{"compound": "Fe2O3 (ferric oxide)", "space_group": "R-3c, no. 167", "system": "-2% strain applied along the [0001] axis", "experiment": "unstrained Fe2O3 (R-3c): volume = 10.06 Å³/atom (diffraction)", "method": "MACE-MPA-0 (machine-learned potential)", "volume [Å³/atom]": 10.8}
{"compound": "Ga2 Ge2 Pd3 Pt1", "space_group": "Pm, no. 6", "method": "DFT-PBEsol", "Ga-site bond length averaged over the 8 nearest neighbours [angstrom]": 2.641}